Simulation summary

BiO₂ (space group P1̄) / HSE06 / theoretical widest gap in the density of states around EF 2.351 eV / theoretical HOMO-LUMO gap 2.351 eV [experimental value: BiO2 (C2/c): optical gap = 2.0 eV (at an unstated temperature)]